Simulation summary

Calculations on a Ca-on-Hg substitution (Ca(Hg)) in mercuric telluride (F-43m) (1 in 16) with HSE yield a calculated widest gap near the Fermi level of 0.260 eV and a calculated gap between filled and empty levels of 0.260 eV. Measurements on undoped HgTe (F-43m) find a band gap of 0 eV (a semimetal, at an unstated temperature).